VRuIrGa (F-43m) (at 4.5 GPa) was studied in PBEsol (remark: without LO-TO splitting), where its ω_max(Γ) equals 232 cm^-1.

Within r²SCAN, chalcopyrite AgAlS2 (I-42d) (ε = +2% along [001], all other strain components zero) (remark: without LO-TO splitting) is found to have an ω_max(Γ) of 429 cm^-1.

Within PBEsol, trigonal ZnSiN2 (P3m1) (+0.75% strain applied along the [11-20] axis) (remark: without LO-TO splitting) is found to have an ω_max(Γ) of 1002 cm^-1.

Within rVV10, rhombohedral GeSc2Se4 (R3m) (remark: without LO-TO splitting) is found to have an ω_max(Γ) of 273 cm^-1.

MoRu3 (P63/mmc) was studied in MACE-MPA-0 (machine-learned potential) (remark: without LO-TO splitting), where its ω_max(Γ) equals 180 cm^-1.

orthorhombic VWB4 (Immm) was studied in HSE06 (remark: without LO-TO splitting), where its ω_max(Γ) equals 898 cm^-1.

Within PBEsol, TiVGe (I4/mmm) (+1% uniaxial strain along [100]) (remark: without LO-TO splitting) is found to have an ω_max(Γ) of 327 cm^-1.

Within HSE06, α-PbO2-type GeO2 (remark: without LO-TO splitting) is found to have an ω_max(Γ) of 834 cm^-1. As measured, GeO2 (rutile-type, P42/mnm) has a highest zone-centre phonon of 873 cm⁻¹ (300 K, micro-Raman spectroscopy).

rhombohedral BaRh2Zn (R-3m) was studied in HSE06 (remark: without LO-TO splitting), where its ω_max(Γ) equals 219 cm^-1.

Within r²SCAN, tetragonal WPtRu (P4/nmm) (remark: without LO-TO splitting) is found to have an ω_max(Γ) of 282 cm^-1.

trigonal InSiS3 (P-31m) was studied in r²SCAN+D3(BJ) (remark: without LO-TO splitting), where its ω_max(Γ) equals 592 cm^-1.

Within PBEsol, anatase HfO2 (I41/amd) (remark: without LO-TO splitting) is found to have an ω_max(Γ) of 659 cm^-1. When HfO2 (P21/c) is measured, the highest zone-centre phonon is 773 cm⁻¹ (Raman scattering).

Within r²SCAN, tetragonal In4NAs2Bi (I-4) (remark: without LO-TO splitting) is found to have an ω_max(Γ) of 449 cm^-1.

monoclinic Y2Se3 (C2/m) (+1.5% biaxial strain parallel to (001)) was studied in HSE06 (remark: without LO-TO splitting), where its ω_max(Γ) equals 221 cm^-1.

rhombohedral GaN (R3m) (-0.8% biaxial strain parallel to (0001)) was studied in PBEsol (remark: without LO-TO splitting), where its ω_max(Γ) equals 710 cm^-1. In experiments on unstrained GaN (F-43m), the highest zone-centre phonon is 552 cm⁻¹.

L10 CoPt (P4/mmm) (+1% uniaxial strain along [001]) was studied in SevenNet-l3i5 (machine-learned potential) (remark: without LO-TO splitting), where its ω_max(Γ) equals 219 cm^-1.